{"compound": "Pb2SnS2Se", "space_group": "I4mm, #107", "method": "r2SCAN+rVV10", "remark": "doubtful: the gap is so narrow that the bands may be crossed or inverted", "computed minimum direct band gap [eV]": 0.127}
{"compound": "KAgBr2", "space_group": "P-3m1", "method": "HSE03", "computed minimum direct band gap [eV]": 3.437}
{"compound": "aragonite-type LaBO3", "method": "HSE06", "computed minimum direct band gap [eV]": 6.821}
{"compound": "2H-AlP", "method": "PBE+D3", "computed minimum direct band gap [eV]": 2.401, "measured": "AlP (zincblende, F-43m): smallest direct gap 3.58 eV (300 K)"}
{"compound": "Zr3TiO8", "space_group": "C222, #21", "system": "-0.75% biaxial strain in the (100) plane", "method": "PBE+U", "computed minimum direct band gap [eV]": 3.188}
{"compound": "Ga3P2N", "system": "sheet", "method": "HSE06@PBE", "computed minimum direct band gap [eV]": 2.166}
{"compound": "NaZnCO3F", "space_group": "P-6m2, #187", "system": "at 2 GPa", "method": "GW (G₀W₀@PBE)", "computed minimum direct band gap [eV]": 4.705}
{"compound": "TiPtSi", "space_group": "F-43m", "system": "-2.4% biaxial strain in the (001) plane", "method": "PW91", "computed minimum direct band gap [eV]": 1.506}
{"compound": "SbF3", "space_group": "Fm-3m, #225", "method": "PBEsol", "computed minimum direct band gap [eV]": 3.512}
{"compound": "Cs3TaO8", "space_group": "I-42m, #121", "system": "on the lattice of Rb3TaO8", "method": "mBJ", "computed minimum direct band gap [eV]": 5.458}
{"compound": "ScAl3O6", "space_group": "R-3", "system": "on the lattice of GaAl3O6", "method": "HSE03", "computed minimum direct band gap [eV]": 7.442}
{"compound": "PbCl2", "space_group": "Fm-3m, #225", "method": "PBE0@PBE", "computed minimum direct band gap [eV]": 5.947, "measured": "PbCl2 (orthorhombic, Pnma): band gap 4.86 eV (5 K, from n=1 and n=2 excitons, assumed hydrogenic, exciton series)"}
{"compound": "2H-SiC", "method": "GW (G₀W₀@LDA)", "computed minimum direct band gap [eV]": 4.965, "measured": "SiC (cubic, F-43m): smallest direct gap 6.0 eV (300 K)"}
{"compound": "Sr2HfO4", "space_group": "I4/mmm", "system": "on the lattice of Sr2RhO4", "method": "PBE", "computed minimum direct band gap [eV]": 4.116}
{"compound": "HfTi3O8", "space_group": "I-42m, #121", "method": "PBEsol", "computed minimum direct band gap [eV]": 2.536}
{"compound": "RbKBi2O4", "space_group": "C2, #5", "method": "PBE", "computed minimum direct band gap [eV]": 2.035}
{"compound": "KLaHfZrO6", "space_group": "I-4", "method": "HSE06@PBE", "computed minimum direct band gap [eV]": 5.779}
{"compound": "In4P3As", "space_group": "Amm2", "method": "HSE06@PBE", "computed minimum direct band gap [eV]": 0.753}
{"compound": "Ce3ZrO8", "space_group": "P4/mmm", "system": "started as P-4m2", "method": "r2SCAN", "computed minimum direct band gap [eV]": 2.329}
{"compound": "BaPbHf2O6", "space_group": "P4/mmm, #123", "method": "PBEsol", "computed minimum direct band gap [eV]": 3.640}
{"compound": "Sc2GaN3", "space_group": "P-3m1, #164", "system": "-1% biaxial strain in the (0001) plane", "method": "GW (G₀W₀@PBE)", "computed minimum direct band gap [eV]": 2.897}
{"compound": "HgSiCS", "space_group": "P3m1, #156", "method": "GW (G₀W₀@PBE)", "remark": "doubtful: the step to a band edge, which was taken from another method's bands, may not hold here", "computed minimum direct band gap [eV]": 0.909}
{"compound": "Li4TaBiNb2O12", "space_group": "R3, #146", "system": "+1.5% uniaxial strain along [0001]", "method": "PBEsol", "computed minimum direct band gap [eV]": 2.040}
{"compound": "Ti2CO2", "space_group": "I-4m2, #119", "system": "at 6 GPa", "method": "HSE06", "computed minimum direct band gap [eV]": 1.634}
{"compound": "PbSnF4", "space_group": "P21", "method": "HSEsol", "computed minimum direct band gap [eV]": 4.613, "measured": "PbSnF4 (fluorite, Fm-3m): band gap 3.5 eV (quenched to room temperature)"}
{"compound": "Cd2HgSeTe2", "space_group": "I-4m2, #119", "method": "HSE03", "computed minimum direct band gap [eV]": 0.633}
{"compound": "In3AlN4", "space_group": "R3m, #160", "method": "HSE06", "computed minimum direct band gap [eV]": 1.109}
{"compound": "PbSnO2", "space_group": "P4mm", "system": "+3.6% biaxial strain in the (001) plane", "method": "HSE06@PBE", "computed minimum direct band gap [eV]": 2.389}
{"compound": "YTaO4", "space_group": "P-4m2, #115", "system": "at 9 GPa", "method": "HSE06@PBE", "computed minimum direct band gap [eV]": 4.785, "measured": "YTaO4 (C2/c) at ambient pressure: band gap 5.0 eV (transmittance)"}
{"compound": "ZnGeO2", "space_group": "Pnma", "system": "on the lattice of SnGeO2", "method": "HSE06@PBE", "computed minimum direct band gap [eV]": 2.458}
{"compound": "PtS2", "system": "sheet", "method": "PW91", "computed minimum direct band gap [eV]": 1.859}
{"compound": "4H-C", "method": "SCAN", "computed minimum direct band gap [eV]": 5.856, "measured": "C (diamond, Fd-3m): smallest direct gap 7.3 eV (298 K)"}